Calculated properties

With PET-OMAD-S (machine-learned potential), we obtain for Y6C2NTe3 in C2/m, No. 12 a cell volume per atom of 21.1 Å^3/atom.
With HSE06, we obtain for antimony-site bismuth (BiSb) in SrBeSbH in P3m1, No. 156 (1 out of 9) a calculated largest spacing between adjacent energy levels near the Fermi level of 1.938 eV and a calculated ε(lowest unoccupied) − ε(highest occupied) of 1.938 eV.
With PBE0, we obtain for TiVO4 in Pca21 (remark: doubtful: the cells may differ in a second way, such as a distortion that only some of them made, so their differences needn't come from the stated change) a calculated largest spacing between adjacent energy levels near the Fermi level of 3.237 eV and a calculated ε(lowest unoccupied) − ε(highest occupied) of 3.237 eV.
Calculations on a neutral gold interstitial (Au_{i}) in AuAsTe4 in C2/m, No. 12 (pure-element reservoirs, 36-atom supercell) with HSE06 (remark: doubtful: it includes the strain energy of another functional's geometry) yield a formation energy E_f of 0.88 eV.
Calculations on a neutral Ni-on-Cu antisite in Mg2NiCu3 in R-3m (24-atom cell, from the pure elements) with rSCAN (remark: doubtful: it includes the strain energy of another functional's geometry) yield a formation energy E_f of 0.01 eV.
With optPBE-vdW, we obtain for Ir4Al in I4/m, No. 87 a mean density of states in a window of roughly ±0.2 eV centred on EF of 0.788 states/eV per atom, a G_VRH of 128.2 GPa, an E_VRH of 333.3 GPa, a C11 of 410.3 GPa, a C12 of 225.2 GPa and a C13 of 211.8 GPa.
Calculations on the CaMgAuIn (110) surface in Cmc2_1, No. 36 (8.2 Å thick film) with PET-MAD-S 1.6 (machine-learned potential) yield a specific surface energy of 1.06 J m⁻².
With r2SCAN, we obtain for the (10-10) surface of cesium dibromoiodide (CsIBr2) in R-3m, No. 166 (3.7 Å thick film) (remark: doubtful: a label or description may not fit the structure that was computed) a conduction band minimum below the vacuum level of 3.92 eV.
With optB88-vdW, we obtain for carbon-site boron (BC) in Mo2AlC in R3m, No. 160 (doped with 25% boron) a mean density of states in a window of roughly ±0.4 eV centred on EF of 0.561 states/eV per atom.
Calculations on the ZrRh5In4 (110) surface in P4/mmm, No. 123 (9.2 Å thick film) with SOGGA (remark: doubtful: it includes the strain energy of another functional's geometry) yield a specific surface energy of 1.43 J m⁻².
With r²SCAN+SOC, we obtain for Ca2CuO3 in Immm a mean density of states in a window of roughly ±0.4 eV centred on EF of 0.125 states/eV per atom.
With MACE-MPA-0 (machine-learned potential), we obtain for Ag3Sn in P6_3/mmc, No. 194 a G_VRH of 17.91 GPa, an E_VRH of 48.98 GPa, a C11 of 85.90 GPa, a C12 of 51.26 GPa, a C13 of 48.29 GPa and a C33 of 85.61 GPa. In experiments on Ag3Sn (Pmmn), the Young's modulus is 75 GPa (nanoindentation).
With r2SCAN, we obtain for MoW3Au8 in Imm2 an avg. distance from W to its 12 NNs of 2.860 Å.
With SOGGA, we obtain for Sn2GeTe4 in P-1, No. 2 a mean density of states in a window of roughly ±0.4 eV centred on EF of 0.408 states/eV per atom.
Calculations on ordered GaSe0.25S0.75 in Cm, No. 8 with HSE06+D3(BJ) (remark: doubtful) yield a CBM effective mass of 0.39 m_e.
With r²SCAN+D3(BJ), we obtain for neutral oxygen at an interstitial site (O_{i}) in Mg8In in I4/mmm, No. 139 (Mg-rich environment, 27 atoms per supercell) a formation energy E_f of -4.34 eV.